DFT results

| compound | symmetry | system | method | remark | result | measured |
|---|---|---|---|---|---|---|
| Mg<sub>2</sub>WO<sub>5</sub> | Cmcm | - | RS-DDH | - | theoretical E<sub>g</sub>^dir 4.884 eV; optical transition energy (median) 9.592 eV | - |
| AlGa<sub>3</sub>P<sub>2</sub>As<sub>2</sub> | Cm | at a pressure of 3 GPa | GLLB-SC | doubtful: the result may have an error that comes from the set-up or the analysis | theoretical E<sub>g</sub>^dir 2.350 eV | - |
| CsRbNa<sub>2</sub>Cd<sub>2</sub>O<sub>4</sub> | C2 | biaxially strained by +2.4% in the (001) plane, cell otherwise fixed | hybrid DFT (HSE06) | - | theoretical E<sub>g</sub>^dir 2.529 eV | - |
| In<sub>3</sub>Al<sub>2</sub>As<sub>2</sub>Sb<sub>3</sub> | R3m | (0001) in-plane biaxial strain of -3% | r²SCANh | - | theoretical E<sub>g</sub>^dir 0.251 eV | - |
| CoCsH6Zn | P312, No. 149 | at 3 GPa | DFT (PBEsol) | - | theoretical E<sub>g</sub>^dir 1.758 eV | - |
| Li<sub>7</sub>TaO<sub>6</sub> | R3 | (10-10) in-plane biaxial strain of -0.5% | hybrid DFT (HSE06) | - | theoretical E<sub>g</sub>^dir 6.382 eV; harmonic mean of the directional hole effective masses 1.141 m₀; energy relative to the unstrained structure 0.396 meV atom⁻¹; average in-plane normal stress (+ tensile, − compressive) -1.001 GPa | - |
| Mg<sub>2</sub>C<sub>3</sub> | C2/m | - | rSCAN | - | theoretical E<sub>g</sub>^dir 2.611 eV | - |
| Pb<sub>2</sub>Mg<sub>2</sub>SSe<sub>3</sub> | P3m1 | - | HSE12 | - | theoretical E<sub>g</sub>^dir 2.489 eV | - |
| C<sub>26</sub>H<sub>26</sub>S<sub>2</sub> | P-1 | at a pressure of 3 GPa | HSE06+D3(BJ) | doubtful: the cell isn't fully relaxed | theoretical E<sub>g</sub>^dir 2.938 eV; harmonic mean of the directional hole effective masses 1.292 m₀ | - |
| alpha-KrF<sub>2</sub> | - | at a pressure of 1 GPa | DD-RSH-CAM | - | theoretical E<sub>g</sub>^dir 8.878 eV | - |
| Pb3ZrTi2O9 | Cmmm | at 6 GPa | evGW@r²SCAN | - | theoretical E<sub>g</sub>^dir 3.254 eV | - |
| Pb<sub>2</sub>SeS | P4/mmm | [001]–[110] shear strain: +4.5% | CAM-B3LYP | - | theoretical E<sub>g</sub>^dir 2.996 eV; energy relative to the unstrained structure 4.048 meV atom⁻¹; tangential stress 1.002 GPa | unstrained PbS0.5Se0.5 (alloy, Fm-3m): band gap = 0.33 eV (300 K) |
| Na<sub>2</sub>La<sub>2</sub>SbCl<sub>5</sub> | I4/mmm | at a pressure of 0.5 GPa | revPBE0 | - | theoretical E<sub>g</sub>^dir 1.103 eV | - |
| Rb<sub>2</sub>AgLaCl<sub>6</sub> | Fm-3m | (110) in-plane biaxial strain of +1.5% | DFT (r2SCAN) | - | theoretical E<sub>g</sub>^dir 3.961 eV | - |
| Ge2Sn3ZnO6 | P4mm | - | DFT (LDA) | - | theoretical E<sub>g</sub>^dir 1.155 eV | - |
| La2GeBr2 | P-3m1 | - | HSE06+D3(BJ) | - | theoretical E<sub>g</sub>^dir 0.821 eV | - |
| C<sub>14</sub>H<sub>8</sub>Se<sub>2</sub> | Pbca | at a pressure of 1 GPa | HSE06+D3 | - | theoretical E<sub>g</sub>^dir 3.248 eV; harmonic mean of the directional hole effective masses 1.360 m₀ | - |
| Sr<sub>2</sub>Ca<sub>2</sub>AsBiO | I4mm | (110) in-plane biaxial strain of -1.5% | hybrid DFT (HSE06) | - | theoretical E<sub>g</sub>^dir 1.557 eV; optical transition energy (median) 4.543 eV | - |
| matlockite-type CaFCl | - | (001) in-plane biaxial strain of -2.4% | DFT (PBEsol) | - | theoretical E<sub>g</sub>^dir 5.478 eV | - |
| In<sub>3</sub>BP<sub>4</sub> | Amm2 | - | HSEsol | - | theoretical E<sub>g</sub>^dir 0.671 eV; harmonic mean of the directional hole effective masses 0.175 m₀ | - |
| Pb<sub>4</sub>GeS<sub>2</sub>Se<sub>3</sub> | R-3m | (11-20) in-plane biaxial strain of -1% | hybrid DFT (HSE06) | - | theoretical E<sub>g</sub>^dir 0.621 eV; energy relative to the unstrained structure 1.854 meV atom⁻¹; average in-plane normal stress (+ tensile, − compressive) -1.129 GPa | - |
| α-rhombohedral B | - | +1.6% strain along [11-20], no Poisson relaxation | HSE03 | - | theoretical E<sub>g</sub>^dir 2.408 eV; harmonic mean of the directional hole effective masses 0.280 m₀ | B (amorphous): smallest direct gap = 2.08 eV (298 K, onset of direct absorption, tentative assignment, 0.37 um film, optical absorption); unstrained B (β-rhombohedral, R-3m): hole mass = 1.8 m_e |
| Cs<sub>3</sub>AuGe<sub>4</sub> | Pmmn | -1.5% strain along [010], no Poisson relaxation | HSE06@PBE | - | theoretical E<sub>g</sub>^dir 1.416 eV | - |
| Cu<sub>2</sub>SiSe<sub>3</sub> | Cc | - | DFT (r2SCAN) | - | theoretical E<sub>g</sub>^dir 0.696 eV | - |
| RbAsS3 | Immm, #71 | - | hybrid DFT (HSE06) | - | theoretical E<sub>g</sub>^dir 2.565 eV | - |
| Pb<sub>6</sub>MoW<sub>3</sub>O<sub>18</sub> | R3 | - | hybrid DFT (HSE06) | - | theoretical E<sub>g</sub>^dir 3.802 eV | - |
| Cs<sub>2</sub>AuBi | Cmcm | - | hybrid DFT (HSE06) | - | theoretical E<sub>g</sub>^dir 1.298 eV; VRH shear modulus G 4.34 GPa; Hill-averaged Young's modulus 11.60 GPa; polycrystalline Poisson's ratio ν (Hill average) 0.336; longitudinal wave speed c<sub>L</sub> in a polycrystal 1.690 km s⁻¹; transverse elastic wave velocity in the polycrystal 0.840 km s⁻¹ | - |
| SrSc<sub>2</sub>TiO<sub>6</sub> | P4/mmm | at the lattice parameters of SrSc<sub>2</sub>HfO<sub>6</sub> | DFT (r2SCAN) | - | theoretical E<sub>g</sub>^dir 0.408 eV | - |
| CaSnO2 | Pmmn | - | LDA (VWN) | - | theoretical E<sub>g</sub>^dir 0.793 eV | - |
| Cu<sub>2</sub>HgSnSTe<sub>3</sub> | Cm | +3% strain along [010], no Poisson relaxation | hybrid DFT (HSE06) | doubtful | theoretical E<sub>g</sub>^dir 0.316 eV | - |
| SrBi<sub>2</sub>O<sub>4</sub> | C2/m | (100) in-plane biaxial strain of -1% | BLYP+D3 | - | theoretical E<sub>g</sub>^dir 2.918 eV | - |
| Al<sub>3</sub>InN<sub>4</sub> | Pm-3m | - | HSEsol | - | theoretical E<sub>g</sub>^dir 4.517 eV; optical transition energy (median) 9.319 eV | - |